DFT results

Co4NiIn5 (P4/mmm), (110) surface, 8.7 Å film | HSE06 (remark: doubtful) | work function φ: 4.13 eV
(001)-oriented orthorhombic Ta8Pt surface (Fmmm), slab thickness = 6.8 Å | PBEsol | work function φ: 4.84 eV
Ti5In4, (110) film, about 7 Å thick, with Sn for the outermost In | PBEsol | work function φ: 4.30 eV
(100)-oriented tetragonal MnCo3 surface (I4/mmm), slab thickness = 5.2 Å | PBEsol | work function φ: 4.78 eV
monoclinic YC (yttrium monocarbide) (C2/m), (010) facet, slab thickness = 5.2 Å | HSE12s | work function φ: 3.17 eV
(010)-oriented orthorhombic TiSiGe surface (Fdd2), slab thickness = 4.3 Å | LDA | work function φ: 4.45 eV
(100)-oriented tetragonal SrCuPtGe2 surface (I-4m2), slab thickness = 6.4 Å | PBEsol | work function φ: 3.77 eV
(100)-oriented tetragonal LaRhNiSnSb surface (P4/nmm), slab thickness = 4.4 Å | PBEsol | work function φ: 3.88 eV
(10-10)-oriented delafossite RhPdO2 surface, slab thickness = 3.5 Å | HISS | work function φ: 5.93 eV
(10-10)-oriented trigonal LiTiTe2 surface (P-3m1), slab thickness = 10.1 Å | PBEsol | work function φ: 4.58 eV
cubic Fe (elemental iron) (Fm-3m), (001) facet, slab thickness = 3.4 Å | LDA | work function φ: 5.07 eV; vs experiment: Fe (Im-3m): work function = 4.67 eV ((001) face)
La2PdIn2 (C2/m), (010) surface, 6.0 Å film | r2SCAN | work function φ: 3.07 eV